First-principles data

Task: estimate the DD-r2SCANH result for B4O7Zn in Cmcm, No. 63.
Answer: calculated E$_g$^dir 9.674 eV

Q: What does r2SCAN meta-GGA give for a two-dimensional (2D) nanosheet of AlSe (+2% biaxial strain in its plane)?
A: The calculated E$_g$^dir is 2.914 eV.

Q: What does HSE06 hybrid DFT give for BeAs2 in C2/c (at 8 GPa)?
A: The calculated E$_g$^dir is 1.066 eV and the hole conductivity effective mass (directional harmonic mean) is 0.210 mₑ.

Q: What does DD-r2SCANH give for ilmenite-type CaSnO$_3$ (+0.75% shear strain between [0001] and [1-100])?
A: The calculated E$_g$^dir is 6.327 eV.

Q: What does HSE06 hybrid DFT give for GaAl$_4$BP$_6$ in Cm, no. 8?
A: The calculated E$_g$^dir is 1.894 eV and the hole conductivity effective mass (directional harmonic mean) is 0.384 mₑ.

Q: What does revM11 give for SnTeS$_4$ in P-1, no. 2?
A: The calculated E$_g$^dir is 6.053 eV.

Q: What does HSEsol give for C$_{28}$H$_{24}$N$_2$O$_4$S$_4$ in P-1, no. 2 (at 0.5 GPa)?
A: The calculated E$_g$^dir is 1.864 eV.

Q: What does evGW0@r2SCAN give for Tl$_2$GeI$_4$ in I4/mmm, no. 139 (on the lattice of Cs2GeI4)?
A: The calculated E$_g$^dir is 1.524 eV.

Task: estimate the HSE06 hybrid DFT result for Ba5Bi2OTe in P4/mmm.
Answer: calculated E$_g$^dir 0.996 eV, Hill-averaged shear modulus G$_H$ 19.12 GPa, isotropic Young's modulus in the Voigt–Reuss–Hill (VRH) scheme 47.99 GPa, C$_{11}$ 64.19 GPa, C$_{12}$ 20.00 GPa and C$_{13}$ 17.43 GPa

Task: estimate the MN15 result for tetragonal BaTiO3 in P4mm (+1.8% shear strain between [100] and [001]).
Answer: calculated E$_g$^dir 5.649 eV and median photon energy hν for optical transitions 10.74 eV
In experiments on unstrained BaTiO3 (P4mm), the smallest direct gap is 3.05 eV (298 K, optical absorption).

Q: What does HSE06 hybrid DFT give for Al$_2$Ga$_2$P$_3$As in P3m1, no. 156?
A: The calculated E$_g$^dir is 2.253 eV and the median photon energy hν for optical transitions is 5.425 eV.

Task: estimate the mBJ result for Ga$_2$Te$_5$ in I4/m, no. 87 (+3% uniaxial strain along [100]).
Answer: calculated E$_g$^dir 1.614 eV
As measured, Ga2Te5 (I4/m) has a smallest direct gap of 1.36 eV (film, optical absorption corrected for scattering).